Task: estimate the HSE06 result for Sr3Ca3Pt3Ag2Au in C2, monoclinic (-1.2% (100) biaxial strain).
Answer: calculated VBM–CBM gap 0.0 eV

Task: estimate the CAM-B3LYP result for PbB2Se4 in I422, tetragonal.
Answer: calculated VBM–CBM gap 5.0 eV

Task: estimate the r2SCAN result for CsAlS2 in C2/c, monoclinic.
Answer: calculated VBM–CBM gap 4.1 eV

Q: What does HSE06 give for Pt3IrSi2 in P-4m2, tetragonal?
A: The softest optical mode frequency at q = 0 (negative if unstable) is 95.79 cm-1.

Task: estimate the PBEsol result for ordered CuIn0.5Ga0.5Se2 in I-4, tetragonal (ε = +2% along [110], all other strain components zero).
Answer: ΔE vs. the undeformed cell 2.977 meV atom⁻¹ and uniaxial stress (tension positive) 2.076 GPa

Q: What does r2SCAN+SOC give for A15 V3Au in Pm-3n?
A: The mean atomic volume is 14 A^3/atom.
When V3Au (Pm-3m) is measured, the volume is 15.57 Å³/atom (diffraction).

Q: What does r2SCAN give for Ni2SnSb in P-6m2, hexagonal?
A: The ρ_ph(300 K) in the ab plane is 6.346 μΩ-cm, the c-axis ρ_e-ph at 300 K is 14.62 μΩ-cm, the λ_e-ph is 0.266 and the electron mean free path (EMFP) at 300 K is 13.40 nm.

Q: What does PBEsol give for VRuGa in I4mm, tetragonal?
A: The softest optical mode frequency at q = 0 (negative if unstable) is 189.6 cm-1, the ρ_ph(300 K) in the ab plane is 20.89 μΩ-cm, the c-axis ρ_e-ph at 300 K is 28.06 μΩ-cm, the λ_e-ph is 0.249 and the electron mean free path (EMFP) at 300 K is 7.218 nm.

Task: estimate the r2SCAN result for ordered BaMg0.5Cd0.5ZnSe3 in C2/m, monoclinic (+1.6% biaxial strain in (010), no Poisson relaxation).
Answer: ε_s 16

Q: What does PET-OMat-S (machine-learned potential) give for ScTiAu2 in P4/mmm, tetragonal?
A: The softest optical mode frequency at q = 0 (negative if unstable) is 57.19 cm-1.

Task: estimate the PBEsol result for LaNbS4 in P2/c.
Answer: softest optical mode frequency at q = 0 (negative if unstable) 61.52 cm-1

Q: What does PBEsol give for BaIr in P63/mmc, hexagonal (remark: doubtful: two programs disagree under PBEsol)?
A: The formation enthalpy is -0.2 eV per atom.

Task: estimate the HSE06 result for ordered K0.5Na0.5TaO3 in Fm-3m, cubic (-4.5% biaxial strain in (001), no Poisson relaxation).
Answer: calculated smallest direct gap 3.817 eV, ΔE vs. the undeformed cell 105.7 meV atom⁻¹ and mean in-plane stress σ_∥ (positive = tensile) -33.65 GPa

Q: What does r2SCAN give for WC-type HfS (+1.2% (11-20) biaxial strain)?
A: The density of states within about 0.2 eV of the Fermi energy is 0.061 states/eV per atom, the ΔE vs. the undeformed cell is 4.517 meV atom⁻¹ and the mean in-plane stress σ_∥ (positive = tensile) is 3.538 GPa.

Q: What does PBEsol give for Ta2PtPd in Cmmm (+1% biaxial strain in the (001) plane) (remark: doubtful)?
A: The ΔE vs. the undeformed cell is 4.936 meV atom⁻¹.

Task: estimate the PET-OMat-S (machine-learned potential) result for LiYSe2 in R3m.
Answer: formation enthalpy -1.7 eV per atom